DFT results

[DFT-PBEsol] PbS (lead sulphide) (P21/m): minimum atomic pair distance r_min = 2.697 angstrom
[DFT (r2SCAN)] GaB2P2Sb (P3m1), Si substituting for P (next to 3 B and 1 Ga), 1 in 8: length of lattice vector a = 3.581 angstrom, lattice parameter c = 8.981 angstrom, mean dopant–neighbour distance over the 4 closest atoms = 2.202 angstrom, volume change per atom = -0.226 %
[hybrid DFT (HSE06)] InS (indium(II) sulfide) (Pnnm), C atom occupying a S lattice site, 12.5% C: theoretical widest band gap in the vicinity of the Fermi level = 1.442 eV, theoretical E_gap (HOMO-LUMO) = 0.743 eV [measured: undoped InS (β, orthorhombic, Pnnm): band gap 2.07 eV (indirect)]
[DFT (r2SCAN)] Y4Ru3Ni (I4/mmm), (100) surface, 4.7 Å film: workfunction = 2.9 eV
[DFT (r2SCAN)] Cu3Al (Pm-3n), Pb atom occupying an Al lattice site, 1 in 8: length of lattice vector a = 4.658 angstrom, mean dopant–neighbour distance over the 12 closest atoms = 2.763 angstrom, volume change per atom = 3.184 %
[DFT (LDA)] V2In (I4/mmm), (110) facet, 8.9 Å film: electronic density of states near the Fermi level (within about 0.2 eV) = 1.126 states/eV per atom
[HSE12] Cs5AuBr4 (I4/mmm): theoretical E_g (direct) = 3.471 eV, orientationally averaged effective hole mass (harmonic average) = 0.932 m_0
[DFT (r2SCAN)] IrPtSi (F-43m), (110) surface, 9.9 Å film: γ_surf = 2.2 J m-2
[hybrid DFT (HSE06)] CaMoO4 (calcium molybdenum oxide) (I41/amd), (110) facet, 5.2 Å film: theoretical E_g (direct) = 5.630 eV [measured: bulk CaMoO4 (tetragonal scheelite, I41/a): band gap 4.5 eV (single crystal, optical absorption)]
[HSEsol] Hf4Se (I-42d), (100) facet, 16.5 Å film: workfunction = 3.2 eV
[DFT (r2SCAN)] RuPt (P4/mmm), (110) facet, 11.4 Å film: γ_surf = 2.6 J m-2
[DFT (r2SCAN)] CsCo2P2 (I4/mmm), (100) facet, 7.3 Å film: magnetization M = 0.2 μ_B/atom
[DFT (r2SCAN)] In4NP2As (Amm2), neutral O in an interstitial position, 32-atom cell: maximum displacement of a host atom from its unrelaxed position = 0.424 angstrom
[DFT (r2SCAN)] TaTi7Si7Ge (Pm), neutral missing Si atom (site 1 of 7), 32-atom cell: electronic density of states near the Fermi level (within about 0.4 eV) = 0.595 states/eV per atom
[DFT-PBEsol] Fe4Pt3Co (P-1): electronic density of states near the Fermi level (within about 0.4 eV) = 0.958 states/eV per atom, spin polarization ratio near the Fermi energy = -26.17 %, highest spin magnetic moment among all atomic sites = 2.845 Bohr magnetons
[hybrid DFT (HSE06)] HfFe4Ge6 (I-42m): theoretical band gap = 0.7 eV
[PET-OMat-S (machine-learned potential)] ordered SrZnIn2.5Ga0.5 (Amm2): incompressibility = 40 GPa
[DFT (r2SCAN)] L12 TiRh3, Mg atom occupying a Rh lattice site, 1 in 24: length of lattice vector a = 3.830 angstrom, mean dopant–neighbour distance over the 12 closest atoms = 2.753 angstrom, volume change per atom = 0.769 %
[PET-MAD-S 1.6 (machine-learned potential)] Ir2Si (Pnma), (010) facet, 8.0 Å film: γ_surf = 2.3 J m-2
[DFT-PBEsol] Y3As2Bi (P-3m1), (10-10) facet, 3.6 Å film: electronic density of states near the Fermi level (within about 0.2 eV) = 0.192 states/eV per atom
[DFT-PBEsol] Mn3B2 (P4/mbm): speed of sound (shear waves, polycrystal) = 4.864 km s⁻¹, θ_D from the mean sound velocity = 789.0 K
[DFT (LDA)] AgTeI (C2/m), (010) facet, 6.3 Å film (remark: doubtful: it includes the strain energy of another functional's geometry): γ_surf = 0.5 J m-2
[DFT (r2SCAN)] ordered GaP0.125As0.875 (I-42m), In atom occupying a Ga lattice site (next to 3 As and 1 P), 1 in 16: length of lattice vector a = 5.672 angstrom, lattice parameter c = 22.63 angstrom, mean dopant–neighbour distance over the 4 closest atoms = 2.573 angstrom, volume change per atom = 1.492 %
[PBEsol+DMFT] L21 MnCo2Al: largest local d moment surviving at long times in the paramagnet = 3.231 Bohr magnetons, largest instantaneous d-shell magnetic moment = 3.456 Bohr magnetons
[r²SCAN+rVV10] Zr4NiS8 (C2/m), neutral C in an interstitial position, 26-atom cell, from the pure elements: formation energy E_f = 5.1 eV
[PBEsol+D3(BJ)] HgZn2SSe2 (Pm), Ga atom occupying a Zn lattice site (site 2 of 4), 1 in 8: theoretical E_gap (HOMO-LUMO) = 0.000 eV
[hybrid DFT (HSE06)] B20 cobalt monosilicide (P213), Nb atom occupying a Si lattice site, 1 in 16: theoretical E_gap (HOMO-LUMO) = 0.000 eV
[BEEF-vdW] Hf2B3 (Cmcm): electronic density of states near the Fermi level (within about 0.4 eV) = 0.309 states/eV per atom
[DFT (r2SCAN)] Fe5Co3PdNi (P4mm), (110) facet, 3.8 Å film: workfunction = 4.7 eV
[PET-OMAD-S (machine-learned potential)] Al2B4SbPAs4 (Cm): shear modulus (VRH average) = 60.74 GPa, aggregate Young's modulus Y (VRH) = 151.7 GPa, largest normal-mode wavenumber at the simulation cell's Brillouin-zone center = 652.4 1/cm, ΔH_mix relative to AlB2PAs2 (Imm2) and AlB2SbAs2 (Imm2) = 21.37 meV per atom, ν_H = 0.248, hardness (Vickers, empirical estimate) = 9.171 GPa
[r²SCAN+rVV10] Mg2RhBiO6 (R3), Ti atom occupying a Rh lattice site, 1 in 4 (remark: doubtful: it includes the strain energy of another functional's geometry): substitution energy = -7.1 eV
[r²SCAN+D3(BJ)] SrMg2Ti2O7 (Imm2): theoretical widest band gap in the vicinity of the Fermi level = 2.586 eV, theoretical E_gap (HOMO-LUMO) = 2.586 eV